Computed values

CaMg2C3N6 (C2/m) | PBEsol | compression modulus: 93 GPa
hcp Mg (No. 194) | SevenNet-l3i5 (machine-learned potential) | lowest optical-branch frequency at the BZ center (negative for an imaginary mode): 109.6 cm-1
rock-salt SrSe, +4.5% shear strain between [001] and [110] | PET-OMAD-S (machine-learned potential) | energy difference ΔE with respect to the unstrained lattice: 3.630 meV atom⁻¹ | tangential stress: 0.874 GPa
cubic AlAs | GFN1-xTB (tight binding) | V/N: 21.7 Å³/atom; vs lab value: volume = 22.67 Å³/atom (diffraction)